Compound, Symmetry, Case, Theory, Remark, Result, experimental value
tetragonal HfV3N4, No. 139, -, r2SCAN+D3(BJ), -, cell volume per atom 9 Å³/atom, -
hexagonal LiBaSb, No. 194, -, DFT-r2SCAN, -, "κl,avg (300 K) 3.559 W m-1 K-1; phonon thermal conductivity perpendicular to the c-axis at room temperature 3.745 W m-1 K-1; c-axis κ_lat at room temperature 3.189 W m-1 K-1; lattice thermal conductivity (κxx + κyy + κzz)/3 at room temperature with one isotope per element 3.676 W m-1 K-1", -
hexagonal CuCNS, No. 186, shear strain of +5.4% between the [0001] and [1-100] directions, DFT-r2SCAN, -, mean nearest-neighbour distance 1.469 Å; min. Cu–1NN distance 1.885 Å; longest Cu–neighbour distance in the first coordination sphere 1.885 Å, -
tetragonal ZrAgGa2, No. 123, external pressure of 3 GPa, DFT-PBEsol, without LO-TO splitting, highest phonon wavenumber at q = 0 (without LO–TO splitting) 235 cm-1, -
W2C, Pnnm, -, DFT-r2SCAN, -, "density of electronic states g(E) within roughly 0.2 eV on either side of the Fermi level 0.483 states/eV per atom; Drude ħω_p (rms average over x, y and z) 6.386 eV; orientation-averaged ρλ product 7.987 10⁻¹⁶ Ω m²", -
orthorhombic BaHN, No. 62, -, DFT-r2SCAN, -, cell volume per atom 18 Å³/atom, -
orthorhombic LaAg2Si2, No. 69, -, DFT-HSE06, -, cell volume per atom 20 Å³/atom, LaAg2Si2 (I4/mmm): volume 19.63 Å³/atom (diffraction)
InS, R3m, on the lattice of InSe, HSE06+D3(BJ), -, computed bandgap energy 1.3 eV, "unstrained InS (orthorhombic, Pnnm): band gap 1.9 eV"
tetragonal HfTaMn2, No. 123, -, PBEsol+SOC, -, density of electronic states g(E) within roughly 0.4 eV on either side of the Fermi level 0.891 states/eV per atom; highest spin magnetic moment among all atomic sites 0.303 Bohr magnetons; maximum absolute local orbital moment 0.010 Bohr magnetons, -
tetragonal Sr3Sc2O5Te, No. 123, -, DFT-PBEsol, -, K0 89 GPa, -
monoclinic Rb4HIBr2, No. 10, -, DFT-r2SCAN, -, ρ 3.136 g cm⁻³; mean nearest-neighbour distance 3.402 Å; unit-cell parameter a 8.465 Å; cell length b 4.902 Å; unit-cell edge length c 8.514 Å; cell angle beta (conventional cell) 109.3 degrees, -
rhombohedral TaV2S6, No. 148, -, r2SCAN+rVV10, doubtful; without LO-TO splitting, highest phonon wavenumber at q = 0 (without LO–TO splitting) 383 cm-1, -
tetragonal ordered Ba0.75Ca0.25Se, No. 123, under uniaxial strain of -4.5% in the [110] direction, DFT-PBEsol, -, static εr 22, -
rhombohedral TlSnF3, No. 148, -, HSE06+BSE, -, real part of the complex refractive index at 589 nm with excitonic effects 2.165, -
orthorhombic SnZnSe2, No. 59, -, DFT-HSE06, doubtful: it includes the strain energy of another functional's geometry, ΔEf -0.5 eV atom⁻¹, -
rhombohedral ordered In0.8Al0.2As0.8Sb0.2, No. 160, -, PET-MAD-S 1.6+D3(BJ) (machine-learned potential), -, K0 56 GPa, -